Q: What does GGA-PBE give for a 2D sheet of Se2 Ti1?
A: The work function is 5.3 eV.

Q: What does HSE06@PBE give for Cd1 Te1 (biaxially strained by -0.75% in the (001) plane)?
A: The calculated band gap is 1.4 eV.
Experiment gives unstrained Cd1 Te1 (zincblende, F-43m) a band gap of 1.43 eV (298 K).

Task: estimate the HSE06@PBE result for As1 B6 Sb5 (P3m1).
Answer: calculated smallest direct gap 1.493 eV

Task: estimate the PBE+D3(BJ) result for Mo4SSe5Te2 (P3m1) (+1.6% biaxial strain in the (0001) plane).
Answer: strain normal to the (0001) plane -0.652 %

Task: estimate the MEAM (force field) result for Co (Fm-3m) (-0.75% uniaxial strain along [111]).
Answer: volume 11 Å³/atom
Measurements on unstrained Co (Fm-3m) find a volume of 11.17 Å³/atom (diffraction).

Q: What does PBE+D3(BJ) give for S2 W1 (P6_3/mmc) (ε_[1-100] = +4.5%, uniaxial)?
A: The energy relative to the unstrained cell is 23.88 meV/atom and the uniaxial stress, positive in tension is 9.534 GPa.

Task: estimate the PBE+D3(BJ) result for Al1 As1 In1 Sb1 (Pmm2).
Answer: volume 29 Å³/atom

Q: What does GGA-PBE give for Mg5 O8 Zn3 (R3m) (+1% biaxial strain parallel to (0001), zero out-of-plane strain)?
A: The energy relative to the unstrained cell is 2.094 meV/atom and the mean in-plane stress, positive in tension is 3.689 GPa.